How well do first-principles methods describe LiZnSb (P63mc)?

Lattice constant a. Calculations give 4.328 Å with DFT-LDA. Measurements give 4.428 Å (powder XRD).

Density. Calculations give 5.667 g/cm³ with DFT-LDA and 5.64 g/cm³ with HSE06+D3. Measurements give 5.222 g/cm³ (GaGeLi type).

Lattice constant c. Calculations give 7.004 Å with DFT-LDA. Experiment gives 7.157 Å (GaGeLi type, diffractometer) and 7.154 Å (powder XRD).